HSE gives the (001) NaCl-type SnSe surface (d<sub>slab</sub> = 6.0 Å) an IP of 4.44 eV. Measurements on SnSe (orthorhombic (GeS-type, Pnma)) find an ionisation energy of 4.92 eV ((100) face, XPS secondary cut-off).

PBE+D3 gives a sheet of 4H-SnS2 [P63mc] (2 layers) an IP of 6.76 eV. In experiments on SnS2 (P-3m1), the ionisation energy is 6.54 eV.

GGA-PBE predicts that the (001) diamond cubic Si surface (slab thickness 8.2 Å, H-passivated) has an IP of 5.16 eV.

r²SCAN gives a (112̄0)-oriented surface of In₃GaAlP₅ [R3m, rhombohedral] (8.1 Å film) an IP of 5.61 eV.

GGA-PBE predicts that the (10-10) Sr<sub>2</sub>BaO<sub>3</sub> surface [P-3m1, #164] (d<sub>slab</sub> = 9.6 Å) has an IP of 2.56 eV.

GGA-PBEsol predicts that the (001) surface of SnGe2O6 [C2/c] (10.6 Å film) has an IP of 7.25 eV.

rVV10 gives a free-standing 2D crystal of BN [P-6m2, #187] (3 ML) an IP of 5.82 eV.

r²SCAN predicts that a (110)-oriented film of LaNaO<sub>2</sub> (ca. 8 Å thick, outermost lanthanum exchanged for lutetium) has an IP of 4.46 eV.

DFT-LDA gives the (10-11) PbSb2O6-type SrSb<sub>2</sub>O<sub>6</sub> surface [P-31m, #162] (d<sub>slab</sub> = 14.0 Å) an IP of 7.10 eV.

r²SCAN+rVV10 gives the (11-20) HgZnTe<sub>2</sub> surface [R3m, #160] (d<sub>slab</sub> = 9.0 Å) an IP of 5.32 eV.

GGA-PBEsol predicts that a sheet of Al4InGaSe6 (remark: doubtful) has an IP of 5.94 eV.

PBE+D3 gives the (100) surface of PbSnOF2 [Pmmn] (15.9 Å film) an IP of 5.93 eV.

r²SCAN+rVV10 gives a free-standing 2D crystal of ZrHfN<sub>2</sub>Cl<sub>2</sub> [R3m, #160] (2 ML) an IP of 6.84 eV.

PBE0@PBE predicts that the (100) Al<sub>2</sub>Ga<sub>3</sub>As<sub>5</sub> surface [Imm2, #44] (d<sub>slab</sub> = 8.1 Å) has an IP of 5.86 eV.

PBEsol+D3(BJ) predicts that a free-standing 2D crystal of Zn<sub>2</sub>PBr [P3m1, #156] (1-layer) (remark: doubtful) has an IP of 4.48 eV.

DFT-LDA gives a free-standing 2D crystal of MoSSe [P6<sub>3</sub>mc, #186] (2 ML) (remark: doubtful) an IP of 4.47 eV.